DFT results

With the study of a defect (r2SCAN+rVV10, against HSE06's band edges, with one trapped carrier's self-interaction removed), we obtain for a Si substitutional on P (SiP) in beryllium phosphorus nitride (space group R-3) a defect's formation energy in mid-gap, under the growth that favours it of 0.10 eV.

Calculations on a (101) slab of ZnNi₄O₅ (space group C2/m) with r2SCAN+U yield a surface energy of 1.07 J/m2.

Measurements on GaTe (P63/mmc) find a smallest direct gap of 1.45 eV (film, optical transmission). With r2SCAN+rVV10, we obtain for hexagonal GaTe (space group P63/mmc) a calculated band gap of 0.50 eV.

With r²SCAN, we obtain for TbIr2P (space group Pnma) a volume of 16.4 Å³/atom.

Calculations on PbCu₇W₈O₃₂ (space group C2) with r2SCAN+U (remark: the magnetic order is undecided) yield a largest atomic moment of 0.77 μB, a magnetisation of 0.02 T and a lead of parallel spins over the best other order of -3 meV per magnetic atom.

With r²SCAN, we obtain for a (10-14) slab of Sc₂AsS (space group R-3m) a work function of 3.25 eV.

Calculations on Ca6MgCu22 (space group Fm-3m) with r²SCAN yield a formation energy of -0.09 eV/atom.

Calculations on BaAl₂SiO₆ (space group R32) with r²SCAN yield a formation energy of -3.25 eV/atom.

With HSE06, we obtain for Ba15Lu15ScIr4O45 (space group P1) a calculated band gap of 3.11 eV.

When CuPS3 (P42/mnm) is measured, the band gap is 2.2 eV (298 K, UV-vis diffuse reflectance). With an optimally tuned hybrid with spin-orbit coupling, we obtain for CuPS₃ (space group P4₂/mnm) a calculated band gap of 2.47 eV.

With r²SCAN, we obtain for Co₂GaN₃ (space group Imm2) a density of 6.07 g/cm³, an energy above competing phases of 245 meV/atom, a cohesive energy of 4.42 eV/atom and a states at Fermi level of 0.22 per eV per atom.

Calculations on TlScZr₂Se₆ (space group P-31m) with r²SCAN yield a volume of 31.0 Å³/atom.

Calculations on Ti₃Ge (space group I-4) with r²SCAN (remark: the magnetic order is undecided) yield a largest atomic moment of 0.39 μB, a magnetisation of 0.00 T, a size of the spin polarisation at Fermi level of 0.00 % and a lead of parallel spins over the best other order of -3 meV per magnetic atom.

Calculations on Co₃NiPd₂ (space group Pm) with r²SCAN yield a formation energy of 0.05 eV/atom.

With HSE06, we obtain for MgRuN2 (space group I-42d) a volume of 12.3 Å³/atom.

Calculations on Sr₄Sb₂Te (space group I-42d) with r2SCAN+rVV10 yield a bulk modulus of 36 GPa.

With r²SCAN, we obtain for MnNi₈Ga₇ (space group Pmmm) a volume of 12.0 Å³/atom.

Calculations on CsCuHfTeS₂ (space group Cmcm) with HSE06 yield a calculated least direct gap of 0.47 eV.

Calculations on a (11-20) slab of Tl₄ZrTe₄ (space group R-3) with r2SCAN+rVV10 yield a surface energy of 0.22 J/m2.

Calculations on Ti4Os2O (space group Fd-3m) with r²SCAN yield a density of 10.00 g/cm³, an energy above competing phases of 137 meV/atom, a cohesive energy of 6.58 eV/atom and a states at Fermi level of 0.58 per eV per atom.

Calculations on Ca₆Ni₂Zn₃As₆ (space group P-62m) with r2SCAN+rVV10 yield a density of 4.61 g/cm³, an energy above competing phases of 131 meV/atom, a cohesive energy of 3.64 eV/atom and a states at Fermi level of 0.34 per eV per atom.

Calculations on a (10-10) slab of Cu₄ScSe₄ (space group P-3m1) with r²SCAN yield a surface energy of 0.25 J/m2.

With r²SCAN, we obtain for Sr₂LaAlO₅ (space group Ima2) a magnetic moment of 0.00 μB/atom.

With r²SCAN, we obtain for aluminum difluoride (space group Imma) (face: (0 1 0)) (remark: with most of the surface rearranged) a mean surface energy of the equilibrium shape of 0.87 J/m², a share of the equilibrium shape on its main form of face of 25 %, a flatness of the equilibrium shape of 1.06, an elongation of the equilibrium shape of 1.07, a sphericity of the equilibrium shape of 0.95 and a formation energy of a 5 nm particle of -3.157 eV per atom.

Calculations on a (221) slab of Ag₂HgSiTeSe₃ (space group Cm) with r2SCAN+rVV10 (remark: about 0.4 eV more on a face of like energy; a learned potential puts a cut that couldn't be used 0.08 J/m² lower) yield a semilocal electron affinity of 5.11 eV and a semilocal ionisation energy of 5.41 eV.

Calculations on CaIrO3 (space group R-3) with r²SCAN yield a shear modulus of 46 GPa and a Young's modulus of 125 GPa.

With a fit to the RPA's screening (on r2SCAN's bands), we obtain for Ba₃SbBO₃ (space group P6₃/mmc) an inverse range of the screening of 1.21 Å⁻¹.

Calculations on Zn₈P₂SeS₃Br₂ (space group P-4) with the study of doping limits (r2SCAN, against HSE06's band edges) yield a n-type doping limit below the conduction-band bottom of 1.07 eV, a p-type doping limit above the valence-band top of 1.07 eV and a lower doping limit of 1.07 eV.

With r2SCAN+rVV10, we obtain for BiSb₃S₆ (space group P2₁/m) a shear modulus of 17 GPa and a Young's modulus of 44 GPa.

Calculations on BaSb₂Te₄ (space group Cmcm) with r2SCAN+rVV10 yield a magnetic moment of 0.00 μB/atom.

Calculations on LiMgAlTeO₆ (space group R3) with r²SCAN yield a shear modulus of 82 GPa and a Young's modulus of 205 GPa.

Calculations on MgIn₂Se₂S₂ (space group Imma) with HSE06 yield a calculated least direct gap of 1.33 eV.